* orthorhombic VRh4Pt (Cmmm, No. 65): r2SCAN calculated band gap 0.00 eV
* Mg2Rh5GaB2 (P4/mbm): r2SCAN volume-normalized absorption cross section of a small nanosphere in water (400–700 nm) 18 μm²/μm³, volume-normalized absorption cross section of a small nanosphere in water (700–1350 nm) 7.3 μm²/μm³
* orthorhombic Si (Imma, No. 74): r2SCAN conduction-band effective mass 0.32 m₀; vs experiment: Si (Fd-3m): electron mass = 0.26 mₑ (a conductivity mass)
* orthorhombic SrCuScTe2Se (Cmcm, No. 63): r2SCAN+rVV10 closest Cu–Se contact distance 2.46 Å, closest Cu–Te contact distance 2.59 Å, closest Sc–Se contact distance 2.78 Å, closest Sr–Se contact distance 3.14 Å
* TiNiAs (Pnma): r2SCAN Drude plasma energy ħΩ_p 2.13 eV, vF,rms 1.90 ×10⁵ m/s, product of electrical resistivity ρ and carrier mean free path λ 21.7 ×10⁻¹⁶ Ω m², minimum plasma frequency 1.78 eV, largest intraband plasma frequency 2.46 eV, ρλ product along the best axis 16.1 ×10⁻¹⁶ Ω m²
* hexagonal MgIrB (P-6m2, No. 187): r2SCAN Drude plasma energy ħΩ_p 7.06 eV, vF,rms 10.3 ×10⁵ m/s, product of electrical resistivity ρ and carrier mean free path λ 11.0 ×10⁻¹⁶ Ω m², minimum plasma frequency 6.55 eV, largest intraband plasma frequency 7.30 eV, ρλ product along the best axis 10.3 ×10⁻¹⁶ Ω m²
* tetragonal Y2Pd4InGe3 (P-4m2, No. 115): r2SCAN C11 158 GPa, C12 78.4 GPa, C13 111 GPa, C33 165 GPa, C44 38.5 GPa, C66 36.5 GPa
* monoclinic Sc2Hf2Zr3 (C2/m, No. 12): r2SCAN Fermi-level DOS including spin-orbit effects 0.92 per eV per atom, atomization energy per atom with SOC 5.21 eV/atom
* SrGaO(BO3) (Pccn): r2SCAN average net Bader charge per Sr atom 1.67 e, average net Bader charge per Ga atom 1.93 e, average net Bader charge per B atom 2.41 e, average net Bader charge per O atom -1.50 e
* tetragonal Ta5VMn4 (P4/mmm, No. 123): r2SCAN resistivity–mean free path product along the worst axis 22.6 ×10⁻¹⁶ Ω m²
* Fr3IrF6 (C2/m): r2SCAN me* (2° from [001]) 0.41 m₀, effective mass of electrons in the plane perpendicular to that direction 0.40 m₀
* Y2RhSnSi (C2/m): r2SCAN C46 -5.7 GPa
* monoclinic AgVOF4 (P2_1/c, No. 14): r2SCAN K0 27 GPa
* orthorhombic Mg2PdPt (Cmmm, No. 65): r2SCAN resistivity–mean free path product along the worst axis 15.7 ×10⁻¹⁶ Ω m²
* tetragonal Pd4Ag3Al (I4/mmm, No. 139): r2SCAN ⟨ε2^inter⟩ (800–2500 nm) 31
* hexagonal Y3Mg3PtZn2 (P-62m, No. 189): r2SCAN bandwidth of hyperbolic dispersion 0.00 eV, ⟨ε2^inter⟩ (800–2500 nm) 33
* monoclinic Ba2P7Br (P2_1/m, No. 11): r2SCAN+rVV10 electric field gradient Vzz at Br -3.82 ×10²¹ V/m², asymmetry parameter of the electric field gradient at Br 0.55, size of the Br NMR quadrupolar coupling CQ 28.5 MHz, highest-frequency Br NQR line 14.9 MHz
* orthorhombic AgC4PN4F2 (Pbcm, No. 57): r2SCAN N 2p electron count per atom (filled states) 3.5, nitrogen 2p band centre (filled states only, valence band top at zero) -3.59 eV, F 2p electron count per atom (filled states) 5.4, fluorine 2p band centre (filled states only, valence band top at zero) -5.14 eV
* trigonal Au4Ga3Sn3 (P3m1, No. 156): r2SCAN average net Bader charge per Au atom -0.92 e, average net Bader charge per Ga atom 0.56 e, average net Bader charge per Sn atom 0.67 e
* tetragonal Ba2PtAu3Ga4 (P-4m2, No. 115): r2SCAN density of states at the Fermi level 0.52 per eV per atom
* cubic NaBaTiNbO6 (F-43m, No. 216): r2SCAN ΔHf -3.05 eV/atom
* monoclinic Ag4Al3 (C2/m, No. 12): r2SCAN average net Bader charge per Ag atom -0.62 e, average net Bader charge per Al atom 0.82 e
* hexagonal BaLa2In6 (P6/mmm, No. 191): r2SCAN (remark: metallic, and in good metals electrons carry most of the heat) bulk-to-shear modulus ratio 1.57, longitudinal speed of sound 3.52 km/s, shear wave velocity 2.06 km/s, mean sound speed 2.29 km/s, θD 220 K, κ_min 0.44 W/m·K
* orthorhombic CaMnAs2 (Fmm2, No. 42): r2SCAN closest As–As contact distance 2.47 Å, closest Mn–As contact distance 2.54 Å, closest Ca–As contact distance 3.04 Å